Crystal; Space group; System; Method; Remark; Result; experimental value
Sn3SiO8; Pmmm; +2% biaxial strain in the (010) plane; r²SCAN+rVV10; -; m_h* (harmonic average over directions) 2.104 m_0; -
Se; P3121, #152; -; DFT-LDA; -; lowest optical phonon frequency at Γ (imaginary shown as negative) 135.7 cm^-1; -
Sn8AuPd; C222, #21; +1.6% axial strain in the [010] direction; DFT (PBEsol); -; atomic volume 24.3 A^3/atom; -
ZnMg5O6; P2/m, #10; -1.2% axial strain in the [001] direction; rigid-ion Morse (force field); -; atomic volume 9.4 A^3/atom; -
tetragonal GdC2; -; -; DFT (PBEsol); not the ground state; "density of electronic states g(E) within roughly 0.2 eV on either side of the Fermi level 0.337 states/eV per atom; mean magnitude of the group velocity on the Fermi surface 6.799 10⁵ m/s; spin polarization near the Fermi level -29.72 %; maximum local spin moment 6.736 μB"; -
HfO2; P42/nmc, #137; -; DFT (PBE); -; atomic volume 11.3 A^3/atom; HfO2 (P21/c): volume 11.53 Å³/atom (diffraction)
ordered Sn0.125Si0.375Ge0.5; Cm, #8; (100) plane strained biaxially by +0.75%; r2SCAN meta-GGA; -; "distance from germanium to the furthest atom in its first coordination sphere 2.600 angstrom; out-of-plane strain normal to (100) -0.207 %"; -
CoCu; P2/m; -; DFT (PBE); -; net magnetization 0.79 μB per atom; -
HfSSe; P2/m; +0.75% biaxial strain in the (100) plane; PET-OMat-S+D3(BJ) (machine-learned potential); -; atomic volume 23.3 A^3/atom; -
BiSbS3; C2/m; -; DFT-LDA; -; atomic volume 22.8 A^3/atom; -
PbZnSSe; P4/mmm; at 2 GPa; DFT (PBEsol); -; atomic volume 21.7 A^3/atom; -
ScVAs2Br2; Pm; +0.5% uniaxial strain along [010]; PBE+D3(BJ); -; "unit-cell edge length a 6.093 angstrom; lattice parameter b 3.568 angstrom; lattice parameter c 6.305 angstrom; mass density 4.913 g/cm^3; average nearest-neighbor distance ⟨d_NN⟩ 2.507 angstrom; smallest first-neighbour distance of scandium 2.670 angstrom"; -
ordered Ge0.1Si0.9; I-4, #82; -; DFT (PBEsol); -; E_f 0.00 eV per atom; -
VMo2WSe8; P-6m2, #187; -; DFT-LDA; -; net magnetization 0.04 μB per atom; -
RbK5S6; Amm2, #38; (100) plane strained biaxially by -1.5%; DFT (PBE); -; "ΔE vs. the undeformed cell 1.625 meV per atom; mean in-plane normal stress in the tension-positive convention -0.541 GPa"; -
NiPdSi; F-43m, #216; -; PET-OMat-S (machine-learned potential); -; "C11 162.6 GPa; C12 147.2 GPa; C44 -7.61 GPa"; -
HSnPO3; -; atomically thin sheet, uniaxial strain ε_yy = +2.25%, y in-plane and ⊥ shortest lattice vector; r2SCAN meta-GGA; -; conduction band minimum below the vacuum level 1.77 eV; -
Ni6Pt; R-3m, #166; AFM stacking of FM (11-20) layers; DFT (PBE); -; net magnetization 0.00 μB per atom; -
YGaO3; R-3c, #167; -; MACE-MPA-0 (machine-learned potential); -; E_f -2.79 eV per atom; -
beta-Cu2P2O7; -; (100) plane strained biaxially by +0.5%; PBE+U+D3(BJ); not the ground state; maximum local spin moment 0.762 μB; -
NbVSi4; C2/m, #12; -; r2SCAN meta-GGA; -; "mass density 5.195 g/cm^3; average nearest-neighbor distance ⟨d_NN⟩ 2.580 angstrom; unit-cell edge length a 8.593 angstrom; lattice parameter b 3.207 angstrom; lattice parameter c 6.398 angstrom; β angle of the conventional unit cell 111.7 deg"; -
ordered In0.5Ga0.5N; P3m1, #156; +0.75% axial strain in the [1-100] direction; PET-MAD-S 1.6 (machine-learned potential); -; lowest optical phonon frequency at Γ (imaginary shown as negative) 111.4 cm^-1; -
wurtzite CdS; P63mc, #186; -; DFT (PBEsol); -; average electron effective mass 0.12 m_0; electron mass 0.2 m_e (300 K)
ScIn2GaN4; Cmmm; +2.4% biaxial strain in the (001) plane, other dimensions held; CHGNet 0.3.0+D3(BJ) (machine-learned potential); -; "ΔE vs. the undeformed cell 11.34 meV per atom; mean in-plane normal stress in the tension-positive convention 5.877 GPa"; -
Ni2CuPb; P3m1; -; DFT (PBE); -; density of electronic states g(E) within roughly 0.4 eV on either side of the Fermi level 0.655 states/eV per atom; -
Co2Mn3Si3; Cmcm, #63; -; DFT (PBE); -; maximum local spin moment 1.980 μB; -
ordered Hf0.5Zr0.5MoN2; P-6m2, #187; (0001) plane strained biaxially by +2%; DFT (PBE); doubtful: the average over energy may be far from the value at the Fermi level itself, and can even change the other way; density of electronic states g(E) within roughly 0.4 eV on either side of the Fermi level 0.328 states/eV per atom; -
TlGaSeTe; P-6m2; -; r²SCAN+D3(BJ); -; E_f -0.33 eV per atom; -
YLuO3; P3m1, #156; under 10 GPa pressure; SevenNet-0 (machine-learned potential); -; atomic volume 12.5 A^3/atom; -
ordered Ga0.5Al0.5N; P3m1, #156; -; DFT (PBEsol); -; ΔE relative to Cm 2.29 meV per atom; -
Sn5MgO6; P4mm, #99; -; vdW-DF-cx; -; computed minimum direct energy gap 1.406 eV; -
ZnNb3; Pmm2, #25; -; revTPSS; -; "density of electronic states g(E) within roughly 0.2 eV on either side of the Fermi level 0.973 states/eV per atom; mean magnitude of the group velocity on the Fermi surface 3.060 10⁵ m/s"; -